{"compound": "orthorhombic Ba2SrCdTe4", "space_group": "Imma", "system": "Imma ordered phase, 46% dissimilar pairs", "method": "HSE06", "atomic volume [A^3/atom]": 38.1}
{"compound": "CsSnTe2", "space_group": "I4/mcm", "method": "vdW-DF-cx", "atomic volume [A^3/atom]": 38.6}
{"compound": "rhombohedral Mn6Te5S", "space_group": "R3", "system": "-0.8% uniaxial deformation along [11-20]", "method": "PET-OMat-S (machine-learned potential)", "atomic volume [A^3/atom]": 22.0}
{"compound": "Mg2SnS4", "space_group": "I-42m", "system": "+3.6% biaxial strain in the (100) plane", "method": "SevenNet-0 (machine-learned potential)", "atomic volume [A^3/atom]": 26.4}
{"compound": "Cu2InBSe4", "space_group": "Ama2", "method": "r2SCAN", "atomic volume [A^3/atom]": 20.7}
{"compound": "orthorhombic InGa4P2As3", "space_group": "Imm2", "method": "PBEsol", "atomic volume [A^3/atom]": 22.6}
{"compound": "orthorhombic GeSi5", "space_group": "C222", "system": "(001) plane strained biaxially by +3%", "method": "rSCAN", "atomic volume [A^3/atom]": 21.3}
{"compound": "güggenite (MgCu2O3)", "method": "PBEsol", "atomic volume [A^3/atom]": 9.9, "observed": "volume 9.94 Å³/atom (diffraction)"}
{"compound": "HfSnTe4", "space_group": "P-3m1", "system": "at 8 GPa", "method": "r²SCAN+D3(BJ)", "atomic volume [A^3/atom]": 26.6}
{"compound": "rhombohedral CuInSi2O6", "space_group": "R3", "system": "(0001) plane strained biaxially by +0.5%", "method": "PET-MAD-S 1.6+D3(BJ) (machine-learned potential)", "atomic volume [A^3/atom]": 9.7}
{"compound": "PtPd3P", "space_group": "C2/m", "system": "-1% biaxial strain in the (001) plane", "method": "r2SCAN", "atomic volume [A^3/atom]": 15.0}
{"compound": "diamond cubic Si", "space_group": "Fd-3m", "method": "Tersoff (force field)", "atomic volume [A^3/atom]": 20.0, "observed": "volume 20.02 Å³/atom (diffraction)"}
{"compound": "tetragonal BaZrN2", "space_group": "P4/nmm", "system": "-1.5% uniaxial deformation along [001]", "method": "PET-OMAD-S (machine-learned potential)", "atomic volume [A^3/atom]": 17.7}
{"compound": "orthorhombic CdZn4SeTe4", "space_group": "Imm2", "method": "HSE06", "atomic volume [A^3/atom]": 28.9}
{"compound": "orthorhombic HgGe2SnS4", "space_group": "Cmmm", "method": "r2SCAN", "atomic volume [A^3/atom]": 21.3}
{"compound": "tetragonal Ca2Sc2O5", "space_group": "P4/mmm", "method": "HSE06", "atomic volume [A^3/atom]": 13.6}
{"compound": "CaAg2", "space_group": "P6/mmm", "method": "PET-OMat-S (machine-learned potential)", "atomic volume [A^3/atom]": 24.0, "observed": "CaAg2 (Imma): volume 23.05 Å³/atom (diffraction)"}
{"compound": "tetragonal Ni7AlGe2", "space_group": "I4/mmm", "method": "PBEsol", "atomic volume [A^3/atom]": 12.2}
{"compound": "rhombohedral In2AsPO6", "space_group": "R3m", "method": "HSE06", "atomic volume [A^3/atom]": 15.5}
{"compound": "D022 niobium trialuminide", "system": "(110) plane strained biaxially by +1%", "method": "HISS", "atomic volume [A^3/atom]": 15.9}
{"compound": "Bi8TeSe3S2", "space_group": "Pm", "method": "r²SCAN+D3(BJ)", "atomic volume [A^3/atom]": 30.6}
{"compound": "rhombohedral TaWMoN3", "space_group": "R3", "system": "+1.5% uniaxial deformation along [0001]", "method": "r2SCAN", "atomic volume [A^3/atom]": 10.4}
{"compound": "cubic lead(II) selenide", "space_group": "I-43m", "method": "LDA", "atomic volume [A^3/atom]": 50.3, "observed": "PbSe (Fm-3m): volume 28.67 Å³/atom (298 K, diffraction)"}
{"compound": "Ru6Cd5P", "space_group": "Immm", "method": "PET-OMat-S (machine-learned potential)", "atomic volume [A^3/atom]": 16.6}